Calculated properties

With r2SCAN, we obtain for Pb2SiGe3 [P3m1] a volume of 28 Å³ per atom.
Calculations on Hf1 O6 Sn1 Sr2 [P4/mmm] with PBEsol yield a volume of 14 Å³ per atom.
With PBEsol+D3, we obtain for beta-tin Si [I41/amd] a density of states within about 0.2 eV of the Fermi level of 0.355 states/eV per atom and a mean Fermi velocity of 12.57 10⁵ m/s.
Calculations on Al1 As4 B3 [P-43m] ((001) in-plane biaxial strain of -1.5%) with PBEsol yield an electron effective mass of 0.31 electron masses.
Calculations on RuCoAl2 [P4/mmm] (P4/mmm order with 33% unlike pairs) with PBE yield a computed band gap of 0.0 eV.
Calculations on Ba2 Nb1 O6 Y1 [Fm-3m] ((111) in-plane biaxial strain of +1%) with RPBE yield a volume of 16 Å³ per atom. When unstrained Ba2 Nb1 O6 Y1 (Fm-3m) is measured, the volume is 14.99 Å³/atom (diffraction).
With LDA, we obtain for ordered Hf0.5Zr0.5N [P-3m1] a volume of 11 Å³ per atom.
Calculations on Cl6 Cs2 Te1 [Fm-3m] with LDA yield a shear modulus (Hill average) of 9.87 GPa, a Young's modulus (Hill average) of 25.36 GPa, an elastic constant C11 of 29.24 GPa, an elastic constant C12 of 14.87 GPa and an elastic constant C44 of 12.21 GPa.
Calculations on O5 Sn1 W1 [Pm] (sheared by +3% between the [001] and [010] axes) with HSE06@PBE (remark: doubtful: the cells may differ in a second way, such as a distortion that only some of them made, so their differences needn't come from the stated change) yield a computed smallest direct gap of 3.003 eV.
With PBE+D3, we obtain for ordered KI0.5Br0.5 [P4/mmm] a shear modulus (Hill average) of 6.45 GPa, a Young's modulus (Hill average) of 16.83 GPa, an elastic constant C11 of 36.84 GPa, an elastic constant C12 of 3.00 GPa and an elastic constant C13 of 3.22 GPa.
With HSE06@PBE, we obtain for C1 F1 K1 O3 Sr1 [P-6m2] (in the unit cell of KCaCO3F) a computed band gap of 6.3 eV. In experiments on unstrained C1 F1 K1 O3 Sr1 (P-6m2), the optical gap is 6.36 eV (single crystal, UV transmission cut-off wavelength).
With MACE-MPA-0 (machine-learned potential), we obtain for Ni1 Si4 Zr3 [Pm] a bulk modulus of 125 GPa.